DFT results

We ran HSE06@PBE on a two-dimensional structure of indium gallium sulfide (InGaS2) (R3m) (1-layer slab) and found that its computed smallest direct gap is 2.961 eV. We ran r2SCAN+D3(BJ) on Hf2SSe3 (Pm) and found that its lattice constant a is 6.140 Å, its lattice constant b is 3.712 Å and its lattice constant c is 6.428 Å. We ran PBE0@PBE on the (010) surface of AgAlSSe (Cc) (12.5 Å film) and found that its computed smallest direct gap is 3.522 eV. When the (10-10) surface plane of wurtzite CdSe (P63mc) (t_film = 7.6 Å) is calculated with DFT-PBE, the electron affinity is 4.38 eV. As measured, CdSe (P63mc) has an electron affinity of 4.87 eV (photoemission ionisation energy minus band gap). We ran DFT-PBEsol on magnesium titanium oxide (MgTiO3) (R32) and found that its volume is 10.2 Å³/atom. When MgTiO3 (R-3) is measured, the volume is 10.25 Å³/atom (diffraction). When the (010) surface plane of intermetallic TiAl2 (Cmmm) (t_film = 6.0 Å) is calculated with DFT-PBEsol, the mean distance to the nearest neighbour is 2.719 Å, the distance between the film's outermost nuclei is 4.185 Å and the shortest distance between two atoms is 2.674 Å. We ran DFT-PBE on the neutral Co vacancy in intermetallic Co2NiAl3 (P-3m1) (36-atom host supercell) and found that its mean outward shift of the defect site's first shell of neighbours is -0.056 Å and its largest shift of a host atom is 0.085 Å. When tantalum titanium vanadium silicide (TaTiV2Si8) (C222) is calculated with PET-OMat-S (machine-learned potential), the volume is 13.7 Å³/atom.